{"compound": "InPd2Eu2", "space_group": "No. 15", "method": "DFT-r2SCAN", "energy of formation [eV per atom]": -0.77}
{"compound": "RbAsO3", "space_group": "R-3", "method": "r2SCAN+rVV10", "energy of formation [eV per atom]": -1.58}
{"compound": "Mg3LaP3", "space_group": "No. 62", "method": "r2SCAN+rVV10", "volume [Å³ per atom]": 22.1}
{"compound": "Sm2SrS2F4", "space_group": "No. 12", "method": "a learned potential, on a structure that the potential relaxed and DFT didn't", "volume by a learned potential, on a structure that it relaxed and DFT didn't [Å³ per atom]": 17.05, "formation energy by a learned potential, on a structure that it relaxed and DFT didn't [eV per atom]": -3.543, "energy above rivals by a learned potential, on a structure that it relaxed and DFT didn't [meV per atom]": 97}
{"compound": "PdTl2Se2", "space_group": "No. 65", "system": "(110) facet", "method": "r2SCAN+rVV10", "work function [eV]": 4.14}
{"compound": "monazite-type lanthanum arsenate", "space_group": "No. 14", "method": "r2SCAN+rVV10, averaged at 300 K", "mean hole mass [mₑ]": 3.55}
{"compound": "OsCa2H6", "space_group": "No. 225", "method": "DFT-r2SCAN", "density [g/cm³]": 4.89, "energy above competing phases [meV/atom]": -257, "cohesive energy [eV/atom]": 3.63}
{"compound": "CeRh", "space_group": "Pm-3m", "method": "DFT-PBE", "density [g/cm³]": 9.50, "energy above competing phases [meV/atom]": 114, "cohesive energy [eV/atom]": 5.68, "states at Fermi level [per eV per atom]": 2.75}
{"compound": "cubic perovskite rubidium calcium fluoride", "measured": "volume = 17.56 Å³/atom (diffraction)", "method": "DFT-r2SCAN", "volume [Å³ per atom]": 17.6}
{"compound": "RuCaK2H6", "space_group": "No. 225", "method": "r2SCAN+rVV10", "energy of formation [eV per atom]": -0.39}
{"compound": "SiO2: α-quartz with 1 C, 1 Na and 1 O added, in charge state +1, structure f69871", "method": "Our DFT code (PBEsol)", "energy from the start [eV]": -0.25}
{"compound": "OsPS", "space_group": "No. 14", "method": "DFT-r2SCAN", "volume [Å³ per atom]": 15.4}
{"compound": "GaInSb2 with −1.7% applied strain", "method": "VASP (HSE06, coarse mesh)", "radiative coefficient B [10⁻¹⁰ cm³/s]": 1.31, "log10 of the direct electron Auger coefficient Cn [cm⁶/s]": -27.01, "height of the lowest X or L valley [eV]": 0.247}
{"compound": "NiRhP", "space_group": "P4/nmm", "system": "(100) surface, no spin", "method": "r2SCAN+rVV10", "work function [eV]": 5.07}
{"compound": "HfO2: monoclinic HfO2 with 1 Mg and 1 O added, in charge state +2, structure f55a6b", "method": "Our DFT code (PBEsol)", "energy from the start [eV]": 0.30}
{"compound": "AuBe55", "space_group": "P-6", "method": "DFT-r2SCAN", "net moment [μB per atom]": 0.00}